First-principles data

VTlK2Se4 [I-42m], +1% uniaxial strain along [001] / AM05 / calculated minimum direct band gap: 1.240 eV
Ta2AlScO8 [Cmmm] / r²SCAN+rVV10 (remark: doubtful) / electron effective mass: 1.08 m_0
CuLaP [P6_3/mmc] / SCAN (remark: doubtful: the average over energy may be far from the value at the Fermi level itself, and can even change the other way) / density of states within about 0.2 eV of the Fermi energy: 0.662 states/eV per atom
BaRa3O4 [Cmmm] / r²SCAN / static k value: 116.4
AlPS2TeSe [P1], 2 + 2 superlattice / GGA-PBEsol / calculated bandgap energy: 0.82 eV
Zn2Pt [P-3m1] / r²SCAN / density of states within about 0.2 eV of the Fermi energy: 0.369 states/eV per atom / avg. Fermi velocity vF: 8.685 10⁵ m/s
Al2TeSe4 [I4/m], at 0.5 GPa / GGA-PBEsol / lowest Γ-point phonon frequency excluding acoustic modes (imaginary reported as negative): 93.77 cm-1 / average lattice thermal conductivity at 300 K: 4.509 W m-1 K-1 / 300 K lattice thermal conductivity (LTC) transverse to the c axis: 3.926 W m-1 K-1 / c-axis lattice thermal conductivity at 300 K: 5.673 W m-1 K-1 / orientation-averaged phonon thermal conductivity at 300 K for isotopically pure material: 4.635 W m-1 K-1
CuAsS [P-3m1], -2.4% biaxial strain in the (10-10) plane / DFT-LDA / calculated bandgap energy: 0.00 eV
ZnAgCu2 [P4/mmm] / GGA-PBEsol / formation energy per atom: -0.01 eV/atom
AgH4WNS4 [I-4] / r²SCAN+D3(BJ) / unit-cell parameter a: 7.903 Å / lattice parameter c: 5.835 Å / ρ: 3.992 g/cm3 / mean nearest-neighbour distance: 1.702 Å; vs experiment: a = 7.971, c = 5.839 Å (powder diffraction)
Ca2MnI6 [P-31m] / rVV10 (remark: doubtful) / electron effective mass: 2.45 m_0
KRb2CsS2 [P-4m2] / rSCAN (remark: doubtful) / hole eff. mass (directional harmonic avg.): 2.462 m_0